First-principles data

Task: estimate the SOGGA11-X result for trigonal AgPt$_{2}$Se$_{3}$ (P$\bar{3}$m1) (remark: doubtful).
Answer: theoretical widest gap near the Fermi level 1.952 eV and theoretical gap between filled and empty levels 1.952 eV

Task: estimate the vdW-DF2 result for monoclinic LiHSe (Cc).
Answer: theoretical widest gap near the Fermi level 2.629 eV and theoretical gap between filled and empty levels 2.629 eV

When undoped HfO2 (phase not stated) is measured, the band gap is 6.07 eV.
Task: estimate the PBEsol result for a Re atom occupying a Hf lattice site in t-HfO$_{2}$ (1 in every 16 substituted) (remark: doubtful).
Answer: theoretical widest gap near the Fermi level 2.223 eV

Task: estimate the vdW-DF2 result for tetragonal IrRb$_{3}$O$_{4}$ (I4/mmm).
Answer: theoretical widest gap near the Fermi level 0.670 eV and theoretical gap between filled and empty levels 0.000 eV

Task: estimate the HSE06 result for orthorhombic AlGa$_{4}$PSb$_{4}$ (Imm2).
Answer: theoretical widest gap near the Fermi level 0.816 eV and theoretical gap between filled and empty levels 0.816 eV

Experimentally, undoped CdSnO3 (ilmenite, R-3) has a band gap of 3.07 eV.
Task: estimate the r²SCAN+D3(BJ) result for a neutral Cd-on-Sn antisite in ilmenite CdSnO3 (R-3) (40-atom cell).
Answer: theoretical widest gap near the Fermi level 1.214 eV and theoretical gap between filled and empty levels 0.522 eV

Task: estimate the HSE06 result for a neutral As-on-P antisite (site 4 of 6) in In2Ga2P3As (P3m1) (48-atom cell).
Answer: theoretical widest gap near the Fermi level 0.968 eV and theoretical gap between filled and empty levels 0.968 eV

Q: What does HSE06 give for a Sb atom occupying a Se lattice site (4-fold site) in monoclinic Y$_{2}$CaSe$_{4}$ (P2/m) (1 in every 16 substituted)?
A: The theoretical widest gap near the Fermi level is 0.660 eV, the theoretical gap between filled and empty levels is 0.660 eV, the net spin moment of the cell is 1 μB and the largest spin moment on one atom is 0.442 μB.

Q: What does HSE06 give for a Cd atom occupying a Ga lattice site (site 2 of 3) in orthorhombic AlGa$_{2}$Sb$_{3}$ (Pmm2) (1 in every 8 substituted)?
A: The theoretical widest gap near the Fermi level is 0.640 eV and the theoretical gap between filled and empty levels is 0.000 eV.

Q: What does HSE06 give for a neutral F-site vacancy (VF) (1-fold site) in ThTl2F6 (P-62m) (27-atom host supercell)?
A: The theoretical widest gap near the Fermi level is 3.677 eV, the theoretical gap between filled and empty levels is 0.257 eV, the net spin moment of the cell is 1 μB and the largest spin moment on one atom is 0.064 μB.

Task: estimate the HSE06 result for Ga7P4As2Sb (R3m).
Answer: theoretical widest gap near the Fermi level 0.600 eV and theoretical gap between filled and empty levels 0.600 eV

Experiment gives undoped SnS2 (4-layer polytype, P63mc) a band gap of 2.22 eV (optical absorption).
Q: What does DD-PBE0 give for a Te atom occupying a S lattice site (site 2 of 2) in 4H-SnS$_{2}$ (P6$_{3}$mc) (1 in every 16 substituted)?
A: The theoretical widest gap near the Fermi level is 1.434 eV and the theoretical gap between filled and empty levels is 1.434 eV.